Calculated properties

We ran GGA-PBEsol on AlB2-type zirconium diboride (P6/mmm) and found that its electronic density of states near the Fermi level (within about 0.2 eV) is 0.102 states/eV per atom. When ordered GaP0.8Sb0.2 (Cm) is calculated with GFN1-xTB (tight binding), the V/N is 23.6 Å^3/atom. We ran r2SCAN+D3(BJ) on tetragonal scheelite BVO (remark: without LO-TO splitting) and found that its highest phonon wavenumber at q = 0 (without LO–TO splitting) is 829 cm-1. In experiments on BiVO4 (C2/c), the highest zone-centre phonon is 831 cm⁻¹ (295 K, Raman scattering). When ordered CdSn0.5Si0.5As2 (I-4) is calculated with r²SCAN, the frequency of the lowest Γ-point optical mode (negative values denote imaginary frequencies) is 47.19 cm-1. When Ag2Ir5 (I4/mmm) is calculated with PET-MAD-S 1.6 (machine-learned potential), the compression modulus is 193 GPa. When Cs2NbO4Rb (I-42m) is calculated with HSE, the theoretical E_gap is 4.50 eV. We ran HSE06+D3 on AlCl2I (C2/m) (on the lattice of GaCl2I) and found that its frequency of the lowest Γ-point optical mode (negative values denote imaginary frequencies) is 29.66 cm-1. We ran HSE on Cu8NiTi3 (P-3m1) and found that its formation enthalpy is 0.07 eV per atom. When silver(II) sulfate (AgSO4) (P-1) ((010) biaxial strain, ε = +3%) is calculated with r²SCAN, the frequency of the lowest Γ-point optical mode (negative values denote imaginary frequencies) is 62.12 cm-1. We ran GGA-PBEsol on delta-AuSn (P63/mmc) (+1% uniaxial strain along [0001]) and found that its frequency of the lowest Γ-point optical mode (negative values denote imaginary frequencies) is 54.45 cm-1. We ran GGA-PBEsol on Ag2BeBr4 (I-42m) and found that its theoretical E_gap is 2.31 eV. When Pb5Si3 (Amm2) is calculated with r²SCAN, the V/N is 32.4 Å^3/atom.